crystal; symmetry; case; theory; remark; result; measured
LaCu₂Ga₂; I4/mmm; -; r2SCAN; -; V/N 18.4 Å^3/atom; -
KAg₃HfSe₄; P-43m; -; GAM; -; V/N 33.0 Å^3/atom; -
In5P2As2Sb; Imm2; -; r2SCAN; -; V/N 28.6 Å^3/atom; -
LuTi₂Mn₃; P4/mmm; -; PBEsol; -; magnetic moment 0.56 Bohr magnetons per atom; -
MgTiCuZn; F-43m; -; OFR2; -; V/N 14.8 Å^3/atom; -
PtCd₂; Fm-3m; -; HISS; -; V/N 21.8 Å^3/atom; -
Sn₃Si₂Ge; Imm2; -1.5% biaxial strain in the (001) plane, other dimensions held; HSE06; -; "calculated smallest valence-to-conduction band gap at the same k-point 1.147 eV; elastic strain energy 6.014 meV atom⁻¹; average in-plane stress (tensile positive) -2.375 GPa"; -
LaNbO4; P21/c; -; HSE06; -; calculated energy band gap 3.54 eV; LaNbO4 (monoclinic fergusonite, C2/c): band gap = 4.35 eV (powder, UV-vis diffuse reflectance)
terbium oxysulfide; P-3m1; -; PBEsol; -; "mass per unit volume 7.894 g/cm^3; mean distance to the closest neighbouring atom 2.371 Å; lattice constant a 3.769 Å; lattice parameter c 6.532 Å; ⟨d⟩ from the Tb site to its 4 NNs 2.260 Å"; density = 7.56 g/cm³ (X-ray), a = 3.824 Å (powder XRD)
ordered Cs₀.₅Rb₀.₅SrP; P4mm; -; HSE06; -; "mass per unit volume 3.292 g/cm^3; mean distance to the closest neighbouring atom 3.184 Å; lattice constant a 5.373 Å; lattice parameter c 7.958 Å; ⟨d⟩ from the P site to its 5 NNs 3.134 Å"; -
AsCl₂Br; P1; at 2 GPa; rVV10; -; minimum optical phonon frequency ω_min at the Γ point (imaginary modes negative) 65.95 1/cm; -
CaCdPH; R-3m; on the lattice of CaZnPH; SevenNet-l3i5 (machine-learned potential); without LO-TO splitting; top zone-centre optical mode 1111 1/cm; -
BaPtBiO6; P312; +0.5% uniaxial strain along [11-20]; r2SCAN; -; calculated energy band gap 0.00 eV; -
Sc₂TiC₂; C2/c; -; optB88-vdW; -; N(E) within ~0.2 eV of EF 0.599 states/eV per atom; -
KSrRhF₆; P312; +1.5% biaxial strain in the (11-20) plane; r2SCAN; -; "lattice constant a 5.883 Å; lattice parameter c 5.121 Å; mass per unit volume 3.781 g/cm^3; mean distance to the closest neighbouring atom 2.106 Å; minimum distance from K to its nearest neighbors 2.509 Å; d_max from K to its first coordination shell 2.520 Å"; -
In2Al3As4Sb; Cm; -; MACE-MPA-0 (machine-learned potential); without LO-TO splitting; top zone-centre optical mode 331 1/cm; -
CaCu₂SiTe₄; I-42m; -; PBEsol+U+D4; -; electron band mass 0.46 mₑ; -
ordered Cd₀.₅Hg₀.₂₅Zn₀.₂₅Se; Amm2; -; HSE06; doubtful: it includes the strain energy of another functional's geometry; E_form -0.65 eV per atom; -
Ga2TeS; R3m; -; LDA+SOC; -; electron band mass 0.34 mₑ; -
ordered Al₀.₂₅In₀.₇₅As₀.₂₅Sb₀.₇₅; Cm; -; PET-OMat-S (machine-learned potential); -; K0 42 GPa; -
Au₃VS₃Se; R3m; -; LDA+U; -; minimum optical phonon frequency ω_min at the Γ point (imaginary modes negative) 30.88 1/cm; -
MgMnCo₄Au₂N₂; I4/mmm; -; HISS; -; V/N 12.7 Å^3/atom; -
orthorhombic lanthanum gallate; Pnma; -; r2SCAN; without LO-TO splitting; top zone-centre optical mode 708 1/cm; -
In₄BiSb₂Se; I-42m; +1% biaxial strain in the (100) plane; HSE06; -; calculated energy band gap 0.00 eV; -